Simulation summary

Crystal	Symmetry	Case	Method	Remark	Result	lab value
cubic perovskite strontium hafnate	-	-	PBEsol	-	isotropic shear modulus μ (Hill approximation) 105.7 GPa; E_Hill 264.1 GPa; elastic tensor component C11 375.4 GPa; elastic tensor component C12 76.32 GPa; elastic tensor component C44 83.49 GPa	SrHfO3 (Pnma): Young's modulus = 219.8 GPa (polycrystal); SrHfO3 (orthorhombic perovskite, Pnma): shear modulus = 87.9 GPa (ceramic, 298 K, 91% dense, ultrasonic pulse-echo)
SnTiSr₂O₆	P4/mmm	-	vdW-DF-C09	doubtful	directional harmonic mean hole mass ⟨1/m_h*⟩⁻¹ 1.253 m_e	-
TiZrHfN₃	P3m1	-1% uniaxial strain along [0001]	SevenNet-l3i5 (machine-learned potential)	-	volume per atom 11.2 Å³ per atom	-
ZnMgSi₂As₄	I4̄	-3.6% uniaxial strain along [110]	r2SCAN+rVV10	doubtful	electron effective mass 0.26 m_e	-
B32 GaLi	-	-	optB86b-vdW	-	calculated VBM–CBM gap 0.00 eV	-
Ga₃InSe₂S₂	P3m1	+2% uniaxial strain along [11-20]	PBE+D3(BJ)	-	mean transverse strain ε_trans -0.483 %	-
ordered Ta₀.₅Nb₀.₅N	Pmm2	-1.2% biaxial strain in the (100) plane	PBE	-	volume per atom 10.7 Å³ per atom	-
Pb₃La₅	P6₃/mcm	-	revPBE	-	DOS near E_F (about ±0.4 eV) 1.093 states/eV per atom	-
alpha-nickel monosulfide	P6₃/mmc	+2.4% biaxial strain in the (11-20) plane	PBEsol	without LO-TO splitting	highest optical phonon frequency at Γ 280 cm-1	unstrained NiS (R3m): highest zone-centre phonon = 370 cm⁻¹ (Raman)
Li₂NaF₃	I4/mmm	+2% uniaxial strain along [001]	PBEsol	-	electron effective mass 0.71 m_e	-
GaSc₃YN₅	I4mm	-	MACE-MPA-0 (machine-learned potential)	without LO-TO splitting	highest optical phonon frequency at Γ 685 cm-1	-
Re2SSe3	Cm	-	r²SCAN	doubtful: it includes the strain energy of another functional's geometry	ΔH_f -0.41 eV per atom	-